First-principles data

C15 GdIr2 was studied in LAK, where its formation energy equals -0.82 eV per atom. As measured, GdIr2 (Fd-3m) has a formation enthalpy of -210 kJ/mol (powder, direct synthesis calorimetry).

Within DFT (r2SCAN), AlB2-type uranium diboride is found to have a cohesion energy of 6.57 eV per atom. As measured, it has a cohesive energy of 430.3 kcal/mol (derived from formation enthalpy at 298 K).

molybdenum tribromide (Pmmn, #59) was studied in PBE0, where its calculated E_g^dir equals 3.77 eV.

cerussite (lead carbonate) (Pnma, #62) was studied in LAK, where its lattice parameter along the a axis equals 6.191 angstrom, its unit-cell parameter b equals 5.225 angstrom and its lattice parameter c equals 8.646 angstrom. In the lab, it shows a = 6.141, b = 5.179, c = 8.492 Å (diffraction, on the paper's own axes).

Rb2Zn3(SeO3)4 (P2_1/c, #14) was studied in vdW-DF2, where its mean atomic volume equals 18.4 Å³ per atom. Experimentally, it has a volume of 17.32 Å³/atom (293 K, diffraction).

Within HSE06+D3, EuMg2Sb2 (P-3m1, #164) is found to have a lattice parameter along the a axis of 4.620 angstrom and a lattice parameter c of 7.568 angstrom. Measurements on EuMg2Sb2 (P-3m1) find a = 4.653, c = 7.667 Å (trigonal CaAl2Si2-type, single crystal, 6.6 K, single-crystal neutron diffraction).

Pr2Te4O11 (C2/c, #15) was studied in DFT-PBEsol, where its formation energy equals -1.86 eV per atom.

manganese(II) bromide (P-3m1, #164) was studied in RPBE (remark: in its own antiferromagnetic order), where its magnetic moment equals 0.00 μ_B/atom.

tetradymite-type Sb2Te2Se (R-3m) was studied in revPBE (remark: it relaxed far from the starting structure), where its lattice parameter along the a axis equals 4.269 angstrom and its lattice parameter c equals 41.884 angstrom. In the lab, it shows a = 4.188, c = 29.937 Å (tetradymite type).

uvarovite (Ca3Cr2Si3O12) was studied in hybrid DFT (HSE06), where its mean atomic volume equals 10.8 Å³ per atom. Experiment gives it a volume of 10.79 Å³/atom (diffraction).

MgAgAs-type ErPdSb was studied in HSE06+D3 (remark: 4f levels left out), where its calculated E_g^dir equals 1.43 eV.

Within rVV10, lithium gadolinium fluoride (I4_1/a, #88) is found to have a lattice parameter along the a axis of 5.240 angstrom and a lattice parameter c of 11.055 angstrom.